DFT results

a Pourbaix diagram (r2SCAN, with tabulated energies of ions and oxides) run on WNiB [Pnma, No. 62], pH: 7 finished: driving force to decompose in water at pH 7 and 0 V = 0.91 eV per atom, share of its atoms other than O and H that dissolve or leave as gas at pH 7 and 0 V = 67 %, volume of the solids with oxygen that it turns into at pH 7 and 0 V, over its own = 0.0
DFT-r2SCAN run on (001) Nb4Mo7Au6Si20 surface [I4/mmm, No. 139], another termination finished: work function = 5.0 eV